{"compound": "Bi3AsS3", "space_group": "R3m", "method": "r²SCAN", "bulk modulus B0 [GPa]": 29}
{"compound": "Ba2LaTaO6 (barium lanthanum tantalum oxide)", "space_group": "C2/m", "method": "HSE06, of the electrons alone, at long wavelengths", "n": 2.020, "n_max − n_min": 0.016}
{"compound": "Na2GeP2", "space_group": "Ibam", "method": "HSE", "calculated electronic band gap [eV]": 1.4}
{"compound": "Sr2SnBi2 intermetallic", "space_group": "Immm", "method": "r²SCAN+rVV10, for its lowest face", "E_surf [J/m^2]": 0.54, "work function Φ [eV]": 3.49}
{"compound": "CsAuTe (cesium gold telluride)", "space_group": "Pmma", "method": "r²SCAN+rVV10", "density [g/cm^3]": 6.51, "formation energy ΔEcp relative to the most competing phases [meV atom⁻¹]": -57, "E_coh [eV atom⁻¹]": 3.16}
{"compound": "In8Se (indium selenide)", "space_group": "I4/mmm", "method": "r²SCAN, for the best-conducting or the mean polarisation", "lowest plasmon energy for the most conductive or the average polarisation [eV]": 11.67}
{"compound": "Zn2CoTeO6", "space_group": "C2/c", "method": "r²SCAN+U", "highest magnetic moment on any atom [Bohr magnetons]": 2.59, "spontaneous magnetization [T]": 0.00, "magnetic energy difference ΔE = E_other − EFM (lowest-energy other order) [meV per magnetic atom]": -3}
{"compound": "K3Ni2F7", "space_group": "I4/mmm", "method": "r²SCAN+U with the gap of HSE06, with independent particles", "thin-film extinction coefficient (k) at λ = 365 nm": 0.00, "film refractive index at 365 nm": 1.51}
{"compound": "arsenic(V) sulfide", "space_group": "Fdd2", "method": "HSE", "calculated electronic band gap [eV]": 2.4, "observed": "As2S5 (amorphous): optical gap 2.2 eV (optical absorption edge)"}
{"compound": "Pb4La2O7 (lead lanthanum oxide)", "space_group": "P-1", "method": "r²SCAN+rVV10", "shear modulus of elasticity [GPa]": 17, "E-modulus [GPa]": 44}
{"compound": "CsCl-type TiCo", "method": "r²SCAN, from the optical spectrum", "ħω_p (Drude) [eV]": 4.73}
{"compound": "K3FeO3", "space_group": "C2/m", "method": "r²SCAN", "volume [Å3/atom]": 18, "observed": "volume 18.04 Å³/atom (diffraction)"}